Computed values

According to PBEsol+D3, Ca<sub>2</sub>ZnGa (space group Fm-3m, no. 225) has a volume of 22.9 Å³/atom.

At the LC-ωPBE+SOC level, RbMg<sub>4</sub>Sb<sub>3</sub> (space group P4/mmm, no. 123) (at 4 GPa) shows a volume of 27.2 Å³/atom.

At the DFT-PBEsol level, HgMoF<sub>6</sub> (space group R-3m, no. 166) (remark: doubtful: two programs disagree under PBEsol) shows a volume of 21.9 Å³/atom.

At the MS2 level, MgSb<sub>2</sub> (space group Pna2<sub>1</sub>, no. 33) shows a volume of 35.9 Å³/atom.

At the PET-OMat-S (machine-learned potential) level, Al<sub>5</sub>InAs<sub>6</sub> (space group P-31m, no. 162) (-2% uniaxial strain along [1-100]) shows a volume of 19.5 Å³/atom.

At the vdW-DF3-opt1 level, MgZnO2 (space group I41/amd) shows a volume of 9.6 Å³/atom.

At the revTPSS level, BaMg<sub>6</sub>Al<sub>2</sub> (space group P4/mmm, no. 123) shows a volume of 24.9 Å³/atom.

At the DFT (r2SCAN) level, MgZrIrCo (space group F-43m, no. 216) (+1.5% biaxial strain in the (110) plane) shows a volume of 15.8 Å³/atom.

According to r²SCAN+SOC, YHfSb (space group P4/nmm, no. 129) has a volume of 25.0 Å³/atom.

According to DFT-PBEsol, SrC<sub>2</sub>-II (space group C2/c, no. 15) has a volume of 18.6 Å³/atom. As measured, it has a volume of 19.25 Å³/atom (diffraction).

According to DFT-PBEsol, MgPbSn<sub>2</sub>Te<sub>4</sub> (space group P2/m, no. 10) has a volume of 30.6 Å³/atom.

According to DFT (r2SCAN), Mo2CrMn3 (space group R-3m) has a volume of 12.3 Å³/atom.

According to DFT-PBEsol, Sr<sub>2</sub>CuZnN (space group P4/mmm, no. 123) has a volume of 21.0 Å³/atom.

According to PET-MAD-S 1.6+D3(BJ) (machine-learned potential), CdThBr<sub>6</sub> (space group C2/m, no. 12) has a volume of 33.6 Å³/atom.

At the HISS level, MgTi2Cr (space group P4/mmm) shows a volume of 16.7 Å³/atom.

At the CHGNet 0.3.0 (machine-learned potential) level, VNiSb (space group F-43m, no. 216) (at 2.5 GPa) shows a volume of 16.6 Å³/atom.

According to PET-OMat-S (machine-learned potential), GaAl2As2P (space group Cm) has a volume of 22.6 Å³/atom.

According to r²SCAN+rVV10, ordered ZnS<sub>0.75</sub>Te<sub>0.25</sub> (space group Pmm2, no. 25) has a volume of 21.8 Å³/atom.

At the DFT (r2SCAN) level, SiC (space group Imm2, no. 44) shows a volume of 10.9 Å³/atom. As measured, SiC (27-layer polytype, R3m) has a volume of 10.34 Å³/atom (diffraction).

At the DFT (r2SCAN) level, TaInSeCl<sub>4</sub> (space group C2, no. 5) shows a volume of 28.9 Å³/atom.

According to DFT (r2SCAN), Si5C (space group Imm2) has a volume of 16.3 Å³/atom.

At the WC level, LiRbTe (space group F-43m, no. 216) shows a volume of 38.9 Å³/atom.

At the MACE-MPA-0 (machine-learned potential) level, GeSnO3 (space group R-3c) shows a volume of 12.9 Å³/atom.

According to DFT (r2SCAN), Sr4SeTe2S (space group Cmmm) has a volume of 33.7 Å³/atom.

According to MS1, NaBa<sub>2</sub>SbO (space group P4/mmm, no. 123) has a volume of 28.7 Å³/atom.

According to SG4, CaCdSi (space group Cmcm, no. 63) has a volume of 22.3 Å³/atom.

According to PET-MAD-S 1.6 (machine-learned potential), GaAlNP (space group Pmc2<sub>1</sub>, no. 26) (at 3 GPa) has a volume of 14.7 Å³/atom.

At the DFT-PBEsol level, Rh<sub>2</sub>AgIn<sub>3</sub> (space group P4/mmm, no. 123) shows a volume of 17.2 Å³/atom.

At the DFT (r2SCAN) level, Au<sub>2</sub>InGaS<sub>4</sub> (space group I-4, no. 82) shows a volume of 22.6 Å³/atom.

According to DFT (LDA), KRbMg<sub>2</sub>Bi<sub>2</sub> (space group P4mm, no. 99) has a volume of 32.6 Å³/atom.

According to hybrid DFT (HSE06), PbGeSi (space group P-1, no. 2) has a volume of 26.9 Å³/atom.

At the r²SCAN-L level, VTaC<sub>2</sub> (space group R-3m, no. 166) shows a volume of 10.2 Å³/atom.